Computed values

Q: What does PET-MAD-S 1.6 (machine-learned potential) give for monoclinic In3AsS3 [P2_1/m] (remark: without LO-TO splitting)?
A: The highest Γ-point phonon frequency is 337 cm^-1.

Q: What does rev-vdW-DF2 give for monoclinic tetracyanoethylene (C6N4) [P2_1/c] (-0.8% (010) biaxial strain)?
A: The computed Eg^dir is 2.033 eV.

Q: What does DFT (r2SCAN) give for tetragonal GaAg5As [P4/mmm]?
A: The density of states within about 0.2 eV of the Fermi energy is 0.309 states/eV per atom.

Task: estimate the DFT (PBEsol) result for La6IrO12 [R-3] (+3% biaxial strain in the (0001) plane).
Answer: maximum local spin moment 1.536 μB, elastic strain energy 17.70 meV/atom and mean biaxial stress (tension positive) 5.892 GPa

Task: estimate the hybrid DFT (HSE06) result for orthorhombic Al3Ba7O2 [Cmmm].
Answer: computed VBM–CBM gap 0.00 eV

Task: estimate the MVS result for rhombohedral Al5Ga3PAs7 [R3m] (at 1.5 gigapascals).
Answer: computed VBM–CBM gap 1.95 eV

Task: estimate the PBEsol+DMFT result for tetragonal Pb3Ru4Mn [I4/mmm] (+1.6% (001) biaxial strain).
Answer: largest local d moment surviving at long times in the paramagnet 3.895 μB and largest instantaneous d-shell moment m_inst 4.011 μB

Q: What does DFT (r2SCAN) give for monoclinic Ga3In3PSb5 [Pm]?
A: The shortest bond length from Ga to its first coordination sphere is 2.618 Å and the longest Ga–neighbour distance in the first coordination sphere is 2.695 Å.

Q: What does DFT (LDA) give for orthorhombic MoTi4GeSi2 [Imm2] (+2.4% (001) biaxial strain)?
A: The density of states within about 0.2 eV of the Fermi energy is 0.642 states/eV per atom.

In experiments on BaCu2O2 (I41/amd), the volume is 16.48 Å³/atom (diffraction).
Task: estimate the rigid-ion Morse (force field) result for BaCu2O2 [I41/amd] (remark: doubtful: it relaxed to a cell whose proportions differ from the given one's by over 8%).
Answer: mean atomic volume 16.0 Å3/atom

Q: What does DFT (PBEsol) give for MnFeCoPd [I-4m2] (remark: not the ground state)?
A: The density of states within about 0.2 eV of the Fermi energy is 1.410 states/eV per atom, the Fermi-surface average of vF is 2.425 10⁵ m/s, the spin polarisation of the electronic states near the Fermi level is 35.62 %, the Hill-averaged shear modulus GH is 95.06 GPa, the modulus of elasticity (Hill average) is 243.1 GPa and the elastic stiffness constant C11 is 225.3 GPa.

Q: What does DFT (PBEsol) give for tetragonal CuCo6Ta [P4/mmm] ([001] axis strained uniaxially by +3%)?
A: The computed VBM–CBM gap is 0.00 eV.

Q: What does hybrid DFT (HSE06) give for orthorhombic Al2CoRu2Nb [Pmma]?
A: The mean atomic volume is 13.6 Å3/atom.

Task: estimate the hybrid DFT (HSE06) result for rhombohedral Ir3Sc4 [R-3m].
Answer: mean atomic volume 18.5 Å3/atom

Task: estimate the r2SCAN+D3(BJ) result for triclinic FeAuIBr3 [P1].
Answer: mean atomic volume 32.0 Å3/atom

Task: estimate the DFT (PBEsol) result for rhombohedral Cu2Au3 [R-3m].
Answer: mean atomic volume 15.0 Å3/atom

Task: estimate the hybrid DFT (HSE06) result for tetragonal Ga6NiCa [P4/mmm].
Answer: computed VBM–CBM gap 0.00 eV

Task: estimate the DFT (r2SCAN) result for cubic ZrTlAg3S4 [P-43m] (+0.5% (001) biaxial strain).
Answer: computed VBM–CBM gap 2.20 eV

Task: estimate the PET-OMat-S (machine-learned potential) result for tetragonal GaCo4Ni3 [P4/mmm].
Answer: Hill-averaged shear modulus GH 70.72 GPa, modulus of elasticity (Hill average) 187.2 GPa, elastic stiffness constant C11 298.5 GPa, elastic stiffness constant C12 99.79 GPa, elastic stiffness constant C13 140.0 GPa and elastic stiffness constant C33 233.7 GPa

Q: What does GW (G0W0@HSE06) give for orthorhombic SnLi8SiO8 [Amm2]?
A: The computed VBM–CBM gap is 6.86 eV.

Experimentally, C10H8BCl2N2 (P-1) at ambient pressure has a volume of 11.18 Å³/atom (100 K, diffraction).
Q: What does r2SCAN+D3(BJ)-ATM give for triclinic C10H8BCl2N2 [P-1] (at 4 gigapascals)?
A: The mean atomic volume is 9.2 Å3/atom.

Q: What does PET-OMAD-S (machine-learned potential) give for Ba2ZrO4 [I4/mmm] (on the lattice of Ba2AlO4)?
A: The elastic stiffness constant C44 is 24.47 GPa and the Poisson's ratio (Voigt–Reuss–Hill average) is 0.366.

Q: What does PBE0 give for BaPdS2 [Cmcm]?
A: The computed Eg^dir is 2.153 eV.

Task: estimate the mBEEF result for UCdO4 [R-3m] (+3% biaxial strain in the (0001) plane) (remark: doubtful).
Answer: CBM effective mass 3.90 m_0

Task: estimate the DFT (PBEsol) result for GePb8C [R3m].
Answer: density of states within about 0.2 eV of the Fermi energy 0.389 states/eV per atom

Task: estimate the DFT (r2SCAN) result for trigonal HfSc2Ba3O9 [P-3m1].
Answer: density of states within about 0.4 eV of the Fermi energy 0.797 states/eV per atom

Q: What does DD-RSH-CAM give for tetragonal Bi3O4Cl [P4/mmm] (in the Bi3O4Br lattice)?
A: The computed Eg^dir is 3.090 eV.

Q: What does hybrid DFT (HSE06) give for MnAlB [C2/m] (+1.2% biaxial strain in the (001) plane)?
A: The computed Eg^dir is 1.187 eV, the elastic strain energy is 3.541 meV/atom and the mean biaxial stress (tension positive) is 4.581 GPa.

Task: estimate the WC result for FeGe2 [P4/mmm] (spins alternating (001) planes).
Answer: magnetic moment per atom 0.00 μB/atom

Q: What does hybrid DFT (HSE06) give for trigonal Al2Co8MoTa [P3m1]?
A: The magnetic moment per atom is 1.40 μB/atom.

Q: What does DFT (PBEsol) give for rhombohedral InLuO3 [R3c]?
A: The formation energy is -2.58 eV atom⁻¹.

Task: estimate the PET-MAD-S 1.6 (machine-learned potential) result for tetragonal K2GeBr4 [I4/mmm].
Answer: elastic stiffness constant C44 5.85 GPa, Poisson's ratio (Voigt–Reuss–Hill average) 0.298, polycrystalline longitudinal elastic wave velocity vl 3.101 km/s, aggregate shear-wave velocity VS 1.662 km/s and Debye temperature (elastic) 168.9 K